DFT results

At the DFT (PBE) level, As1 Nb1 (I4_1md) (remark: doubtful: it includes the strain energy of another functional's geometry) shows a ΔH_f of -0.67 eV/atom.
According to hybrid DFT (HSE06), As2 Bi1 Ga2 In1 (P3m1) has a computed E_gap of 0.00 eV.
At the SevenNet-l3i5 (machine-learned potential) level, ordered InAs0.5Sb0.5 (P3m1) shows a mean atomic volume of 33.0 Å³/atom.
At the DFT (PBEsol) level, zircon-type BNbO4 shows a reciprocal of the direction-averaged inverse hole effective mass of 1.893 m0.
At the DFT (PBE) level, ordered CuS0.5Se0.5 (P-6m2) (at 6 GPa) shows a mean atomic volume of 17.8 Å³/atom.
According to DFT (PBEsol), La1 Se1 (Fm-3m) (on the lattice of LaS) has a density of states within about 0.2 eV of the Fermi energy of 0.550 states/eV per atom and a mean magnitude of the group velocity on the Fermi surface of 7.279 10⁵ m/s.
At the SevenNet-l3i5 (machine-learned potential) level, ordered InP0.5As0.5 (Pm) (+1% biaxial strain in the (001) plane) shows a mean atomic volume of 28.4 Å³/atom.
According to SevenNet-l3i5 (machine-learned potential), delafossite EuCuO2 has a mean atomic volume of 17.0 Å³/atom. When EuCuO2 (R-3m) is measured, the volume is 16.23 Å³/atom (diffraction).
According to hybrid DFT (HSE06), CuPt-ordered In0.5Ga0.5Sb has a computed E_gap of 0.00 eV. Experiment gives In0.5Ga0.5Sb (alloy, F-43m) a band gap of 0.43 eV.
At the DFT (PBEsol) level, As4 Fe4 K1 Sr1 (C2/m) (+1% uniaxial strain along [001]) shows a density of states within about 0.2 eV of the Fermi energy of 0.797 states/eV per atom.
At the DFT (PBEsol) level, In2Ga3N5 (R3m) (+1% biaxial strain in the (0001) plane) shows an a of 3.346 Å, a lattice constant c of 40.76 Å, a D_calc of 6.413 g cm⁻³, a ⟨d_NN⟩ of 1.996 Å, a minimum first-shell distance around In of 2.103 Å and a maximum first-shell bond length around indium of 2.171 Å.
At the MACE-MPA-0+D3(BJ) (machine-learned potential) level, ordered Na0.5Li0.5S (P-6m2) shows a ΔH_f of -0.98 eV/atom.
According to DFT (PBE), C2 Hg1 Ti2 (P4mm) (+1.5% uniaxial strain along [110], other dimensions held) has a density of states within about 0.2 eV of the Fermi energy of 0.305 states/eV per atom, an elastic strain energy of 2.803 meV atom⁻¹ and a σ_uniaxial (tensile > 0) of 3.492 GPa.
At the MACE-MPA-0 (machine-learned potential) level, As1 O6 Pb1 Sb1 (P-31c) (-1.2% biaxial strain in the (0001) plane) shows an elastic strain energy of 3.641 meV atom⁻¹ and a ⟨σ_∥⟩ (tension positive) of -3.430 GPa.
According to DFT (PBE), C3 Ge1 Si2 (P6_3mc) (-2.4% biaxial strain in the (11-20) plane, other dimensions held) has a conduction-band effective mass of 0.41 m0.
At the PW91 level, a free-standing 2D crystal of Cd1 I2 shows a VBM depth below vacuum of 6.45 eV.
According to revPBE, Co1 Ni2 Ru1 Si8 (Cmmm) has a density of states within about 0.4 eV of the Fermi energy of 0.282 states/eV per atom.
At the EAM (force field) level, Co1 Fe1 Ni1 Pt1 (P4mm) shows a lowest zone-center optical phonon frequency (negative if imaginary) of 139.1 cm-1.
At the DFT (PBE) level, F6 Li2 Ti1 (P4_2/mnm) (-1% uniaxial strain along [100]) shows a low-frequency dielectric constant of 10.7.
At the hybrid DFT (HSE06) level, As3 Bi3 Se2 Te4 (P3m1) (on the lattice of Bi3Sb3Te4Se2) (remark: doubtful: the step to a band edge, which was taken from another method's bands, may not hold here) shows a computed smallest direct gap of 0.425 eV.
According to DFT (PBEsol), Cd1 F3 K1 (Pm-3m) (on the lattice of KMnF3) has a Hill shear modulus of 26.75 GPa, a Young's modulus (Voigt–Reuss–Hill average) of 74.92 GPa, a c11 of 240.7 GPa, a c12 of 68.06 GPa, a c44 of 8.78 GPa and a ν_H of 0.401.
According to DFT (r2SCAN), Hf1 Nb3 O8 (Immm) (+3.6% biaxial strain in the (010) plane) has a mean atomic volume of 12.6 Å³/atom.
According to DFT (PBE), Hf1 O6 Sr2 Zr1 (Amm2) (at 6 GPa) has a conduction-band effective mass of 0.53 m0.
At the DFT (r2SCAN) level, In3Al3N4As2 (P3m1) (+0.75% biaxial strain in the (0001) plane) shows a strain along the (0001) plane normal of -0.463 %.